Computed values

When orthorhombic GeHf₂O₆ [C222] ((100) biaxial strain, ε = +1%) is calculated with PET-OMat-S (machine-learned potential), the volume is 22.3 Å³ per atom.
We ran PBEsol on antiperovskite Cr₃NPt (NM calculation) and found that its volume is 10.9 Å³ per atom.
We ran PET-OMAD-S (machine-learned potential) on Cs2Cd2Cl3Br3 [P-6m2] (+2% biaxial strain in the (10-10) plane) and found that its volume is 32.9 Å³ per atom.
We ran PBEsol on ZrTiWSi6 [P2] (+1.5% biaxial strain in the (001) plane) and found that its volume is 14.7 Å³ per atom.
When Na2LiCrF7 [Ima2] is calculated with PBE+U, the volume is 12.9 Å³ per atom.
We ran r2SCAN on monoclinic ordered NiSi₀.₂₅Ge₀.₇₅ [Pm] and found that its volume is 12.9 Å³ per atom.
We ran PBEsol on rhombohedral BiK₂NbO₆ [R3] and found that its volume is 16.2 Å³ per atom.
We ran r2SCAN+D3(BJ)-ATM on rock-salt sodium fluoride [Fm3̄m] and found that its volume is 11.9 Å³ per atom. In the lab, NaF (Fm-3m) shows a volume of 12.49 Å³/atom (341 K, diffraction).